dolomite-type MgSn(BO3)2: calculated and measured properties

Volume. Calculations give 9.5 Å³/atom with r2SCAN+rVV10, 9.379 Å³/atom with DFT-LDA, 9.58 Å³/atom with PBE0, 9.961 Å³/atom with SevenNet-0 (machine-learned potential), 9.906 Å³/atom with MACE-MPA-0 (machine-learned potential), 9.619 Å³/atom with DFT (PBEsol), 9.936 Å³/atom with DFT (PBE), 9.59 Å³/atom with HSE06 hybrid DFT, 9.955 Å³/atom with SevenNet-l3i5 (machine-learned potential), 9.59 Å³/atom with r2SCAN+U, 9.51 Å³/atom with r2SCANh, 9.39 Å³/atom with HSE06+D3, 9.586 Å³/atom with r2SCAN meta-GGA and 9.66 Å³/atom with LAK. In the lab it is 9.55 Å³/atom (diffraction).

Lattice constant a. Calculations give 4.717 Å with r2SCAN meta-GGA, 4.766 Å with DFT (PBE) and 4.729 Å with DFT (PBEsol). Experiment gives 4.707 Å (diffraction).

Thermal expansion at 300 K. Calculations give 6.756 10⁻⁶/K with DFT (PBEsol) and 6.793 10⁻⁶/K with PET-OMAD-S (machine-learned potential). Experiment gives 19 10⁻⁶/K (along c).

Lattice constant c. Calculations give 14.9 Å with DFT (PBEsol), 14.91 Å with r2SCAN meta-GGA and 15.15 Å with DFT (PBE). In the lab it is 14.93 Å (diffraction).